r²SCAN predicts that RuPtAl2 [#123] has a volume of 14 Å³/atom.

r²SCAN predicts that Ge2BiSbSe5 [#8] (-0.5% uniaxial strain along [100]) has a volume of 27 Å³/atom.

PBEsol gives Pt2InGa [#123] a volume of 16 Å³/atom.

PBEsol gives HgZnSe2 [#115] (at 4.5 GPa) a volume of 24 Å³/atom.

r²SCAN predicts that Nb5Mo [#65] has a volume of 18 Å³/atom.

Experiment gives unstrained Ga2O3 (C2/m) a volume of 10.44 Å³/atom (273 K, diffraction). r²SCAN predicts that α-Ga2O3 [R-3c] (+2% biaxial strain in the (10-10) plane) has a volume of 10 Å³/atom.

PBEsol gives In4NAs2P [R3m] a volume of 24 Å³/atom.

In experiments on HfO2 (P21/c), the volume is 11.53 Å³/atom (diffraction). PET-OMat-S (machine-learned potential) gives rutile HfO2 [P42/mnm] a volume of 13 Å³/atom.

HSE12s gives SrCd2O3 [#65] a volume of 16 Å³/atom.

PET-OMat-S (machine-learned potential) predicts that Sr3CaAg6In2 [Pm] has a volume of 27 Å³/atom.

PBEsol gives MgCuZn [#6] a volume of 15 Å³/atom.

r²SCAN gives TiHfCN [Pmm2] a volume of 11 Å³/atom.

PBEsol gives RbZnAs [#187] a volume of 28 Å³/atom.

r²SCAN gives YAl3N4 [#160] a volume of 12 Å³/atom.

r²SCAN predicts that NiAl3 [#47] has a volume of 14 Å³/atom.

EAM (force field) predicts that WCuAl4 [#139] has a volume of 21 Å³/atom.

Experimentally, AgBiO3 (R-3) has a volume of 14.81 Å³/atom (diffraction). BEEF-vdW gives AgBiO3 [C2/m] a volume of 16 Å³/atom.

PET-OMat-S (machine-learned potential) predicts that Ba2Sr2Mg4Si3Ge [#107] has a volume of 28 Å³/atom.

PBEsol gives Mg3HgS4 [#65] a volume of 18 Å³/atom.

PBEsol predicts that AlBAs2 [#115] has a volume of 18 Å³/atom.

PBEsol gives Ti6IrBi [#200] (+1.5% biaxial strain in the (001) plane) a volume of 17 Å³/atom.

r²SCAN gives CoNi3 [#12] a volume of 11 Å³/atom.

PBEsol predicts that Cd3SeTe2 [C2/c] has a volume of 25 Å³/atom.

SevenNet-l3i5 (machine-learned potential) gives La2InGa3Al4 [#38] a volume of 22 Å³/atom.

optB88-vdW predicts that Nb3Cu2AuZn6 [Cmmm] has a volume of 15 Å³/atom.

r2SCAN+D3(BJ)-ATM gives Ti4GaGeN2 [#187] a volume of 13 Å³/atom.

In experiments on Cu2Sb (P4/nmm), the volume is 16.28 Å³/atom (diffraction). r²SCAN predicts that cuprostibite (Cu2Sb) has a volume of 16 Å³/atom.

In experiments on unstrained Cs2MgH4 (Pnma), the volume is 23.59 Å³/atom (diffraction). PBEsol+D3 gives Cs2MgH4 [#139] (+1.2% biaxial strain in the (100) plane) a volume of 19 Å³/atom.

HSE06 gives Cd2ScBiO6 [R3] a volume of 13 Å³/atom.

MACE-MPA-0 (machine-learned potential) predicts that CsP3 [I4/mcm] (remark: doubtful: it relaxed to a cell whose proportions differ from the given one's by over 8%) has a volume of 35 Å³/atom.

rigid-ion Morse (force field) gives MgZn3Si2O8 [#8] a volume of 9 Å³/atom.

HSE06 predicts that ReNbB2 [#38] has a volume of 10 Å³/atom.